First-principles data

Calculations on a (112) slab of Al3Ti (I4/mmm) (axes: 3.8 × 3.8 × 8.6 Å) with r2SCAN+rVV10//rev-vdW-DF2 (remark: not checked against measurements) yield a work function of 4.25 eV. With LDA on rescaled PBEsol geometries, we obtain for a (10-12) slab of Ru (P63/mmc) (unreconstructed stepped surface, (10-11) terraces with closely spaced top two planes, PBEsol minimum-energy edge termination with 7-fold coordinated Ru as its least coordinated atom) (remark: not checked against measurements) a work function of 4.94 eV. When Ru (hexagonal close packed, P63/mmc) is measured, the work function is 4.71 eV. Calculations on a (001) slab of HfSi (Pnma) (outer planes as cut: Hf/Si/Si/Hf at depths of 0.0/0.1/1.2/1.3 Å, axes: 6.9 × 3.8 × 5.2 Å) with optB88-vdW//rev-vdW-DF2 (remark: not checked against measurements) yield a work function of 4.07 eV. Calculations on a (011) slab of Rh2Si (Pnma) (outer planes as cut: Si2/Si2/Rh2/Rh2 at depths of 0.0/1.0/1.1/2.1 Å, axes: 5.5 × 3.9 × 7.4 Å) with r2SCAN+rVV10//rev-vdW-DF2 (remark: not checked against measurements) yield a work function of 4.88 eV. Calculations on Cu(111) covered by one pseudomorphic Al monolayer with PBEsol (remark: the added element's arrangement is assumed) yield a work function of 4.02 eV. Calculations on a (100) slab of Ni2Si (Pnma) (outer planes as cut: Ni/Si/Si/Ni at depths of 0.0/0.2/0.6/0.8 Å, axes: 5.0 × 3.7 × 7.0 Å) with RPBE//rev-vdW-DF2 (remark: not checked against measurements) yield a work function of 4.49 eV. As measured, Ni2Si (Pnma) has a work function of 4.9 eV. With r2SCAN+rVV10, we obtain for Au(100) single-crystal surface a work function of 5.12 eV. With LDA on rescaled PBEsol geometries, we obtain for a (100) slab of Mo (Im-3m) (reconstruction not included) (remark: not checked against measurements) a work function of 4.21 eV. Experiment gives it a work function of 4.4 eV (bcc, single crystal, (100) face, thermionic emission). With optB88-vdW//rev-vdW-DF2, we obtain for the (101) surface of Mo5Si3 (I4/mcm) (outer planes as cut: Mo/MoSi/Mo/Si at depths of 0.0/0.1/0.2/0.5 Å, axes: 9.7 × 9.7 × 4.9 Å) (remark: not checked against measurements) a work function of 4.38 eV. With r2SCAN+rVV10, we obtain for bare tetragonal W2N(001), of the β-Mo2N type (in the lower form that is left once adsorbed atomic Cl is removed) (remark: the surface is metastable, as it has a lower form) a work function of 3.81 eV. With RPBE on rescaled PBEsol geometries, we obtain for the crystal surface cut parallel to the (5 -1 1) plane of TiN (Fm-3m) (unreconstructed stepped surface with (100) terraces, edge termination ranked second in stability by PBEsol at midpoint chemical potentials, minimum coordination number 3 (on Ti), N-deficient by 0.5 atoms per period vs. bulk and terraces) (remark: not checked against measurements) a work function of 3.12 eV. Calculations on a (210) slab of RhAl (Pm-3m) (outer planes as cut: Al/Rh/Al/Rh at depths of 0.0/0.7/1.3/2.0 Å) with RPBE//rev-vdW-DF2 (remark: not checked against measurements) yield a work function of 4.03 eV. Calculations on Rh(111) with Zn in a quarter of its top layer with r2SCAN+rVV10 (remark: the slab's magnetism may be an artefact; the added element's arrangement is assumed) yield a work function of 5.07 eV. Calculations on a (530) slab of MoSi2 (C11b structure, unreconstructed, vicinal to (110)) with RPBE on rescaled PBEsol geometries (remark: not checked against measurements) yield a work function of 4.33 eV. Calculations on Ir(111) with Mo in a quarter of its top layer with r2SCAN+rVV10 (remark: the added element's arrangement is assumed) yield a work function of 5.49 eV. Calculations on the (110) surface of Mo3Al (Pm-3n) (outer planes as cut: Mo2/Al2/Mo2/Mo2 at depths of 0.0/0.9/1.8/2.6 Å) with RPBE//rev-vdW-DF2 (remark: not checked against measurements) yield a work function of 3.72 eV. With PBEsol, we obtain for a (331) slab of CoSi2 (unreconstructed fluorite lattice, miscut from (111), terraces capped by a whole Si-Co-Si triple layer, second most favourable edge in PBEsol with chemical potentials halfway between their limits, 4-coordinate Si as the most undercoordinated atom, 1 additional Si atom per repeat compared with the bulk and terraces) (remark: not checked against measurements) a work function of 5.24 eV. Calculations on the (130) surface of ZrSi2 (Cmcm) (outer planes as cut: Zr/Si/Si/Zr at depths of 0.0/0.1/1.0/1.1 Å, axes: 3.7 × 14.8 × 3.7 Å) with optB88-vdW//rev-vdW-DF2 (remark: not checked against measurements) yield a work function of 3.59 eV. Measurements on ZrSi2 (Cmcm) find a work function of 3.8 eV (298 K). Calculations on the (10-10) surface of TaSi2 (P6422) (outer planes as cut: Si/Si2/Ta/Si2 at depths of 0.0/0.7/1.3/2.0 Å) with rev-vdW-DF2 (remark: not checked against measurements) yield a work function of 4.83 eV. Experiment gives TaSi2 (P6422) a work function of 4.75 eV. Calculations on a (113) slab of TiSi2 (Fddd) (outer planes as cut: Si/Si/Si/Ti at depths of 0.0/0.2/0.8/1.0 Å, axes: 4.8 × 8.3 × 8.5 Å) with rev-vdW-DF2 (remark: not checked against measurements) yield a work function of 4.85 eV. As measured, TiSi2 (Fddd) has a work function of 3.95 eV. With r2SCAN+rVV10, we obtain for bare cubic TaN(100), distorted (remark: the slab's magnetism may be an artefact; a soft, vacancy-free slab, unlike the real crystal) a work function of 3.33 eV. Calculations on a (100) slab of VAl3 (I4/mmm) (axes: 3.8 × 3.8 × 8.3 Å) with RPBE//rev-vdW-DF2 (remark: not checked against measurements) yield a work function of 4.35 eV. With PBEsol, we obtain for Ta(110) with 25% of its top-layer atoms replaced by Cu (remark: the added element's arrangement is assumed) a work function of 4.44 eV. With r2SCAN+rVV10//rev-vdW-DF2, we obtain for a (102) slab of WSi2 (I4/mmm) (outer planes as cut: Si/Si/W/Si at depths of 0.0/0.4/0.8/1.2 Å, axes: 3.2 × 3.2 × 7.9 Å) (remark: not checked against measurements) a work function of 5.16 eV. As measured, WSi2 (I4/mmm) has a work function of 4.7 eV (300 K).